Calculated properties

Calculations on LaMn2 (space group Fd-3m, #227) with SevenNet-l3i5 (machine-learned potential) (remark: not the ground state) yield a cell volume per atom of 17.8 Å³ per atom.

With SevenNet-l3i5 (machine-learned potential), we obtain for NpAsTe (space group P4/nmm, #129) a cell volume per atom of 25.1 Å³ per atom.

With r2SCAN, we obtain for Fe5GaIn2 (space group P4/mmm, #123) (pressure: 5 GPa) a cell volume per atom of 13.9 Å³ per atom.

With HSE06, we obtain for Hf2TiO5 (space group Cmc2_1, #36) (pressure: 8 GPa) a cell volume per atom of 13.1 Å³ per atom.

In experiments on FeCo (Pm-3m), the volume is 11.66 Å³/atom (diffraction). With HSE06, we obtain for FeCo (space group Pnma, #62) a cell volume per atom of 12.2 Å³ per atom.

With LDA, we obtain for Ta2VFe3 (space group R-3m, #166) ((0001) biaxial strain, ε = +4.5%) a cell volume per atom of 13.1 Å³ per atom.

Calculations on C2H6IAs (space group Pbca, #61) with optB88-vdW yield a cell volume per atom of 14.1 Å³ per atom.

With PBEsol, we obtain for Al2Ge2Te7 (space group C2/m) a cell volume per atom of 29.4 Å³ per atom.

With PET-OMat-S (machine-learned potential), we obtain for Hf2RuPt3Si4 (space group P-4m2, #115) (pressure: 15 GPa) a cell volume per atom of 15.0 Å³ per atom.

Calculations on LiCuAg3Zn4 (space group Imm2) (+1% biaxial strain in the (010) plane) with PET-OMat-S (machine-learned potential) yield a cell volume per atom of 15.5 Å³ per atom.

Calculations on ZnO2 (space group Pa-3) (+1.5% uniaxial strain along [111]) with PBEsol yield a cell volume per atom of 9.7 Å³ per atom.

Calculations on AlGaSSe2 (space group P1) with HSE06 yield a cell volume per atom of 27.5 Å³ per atom.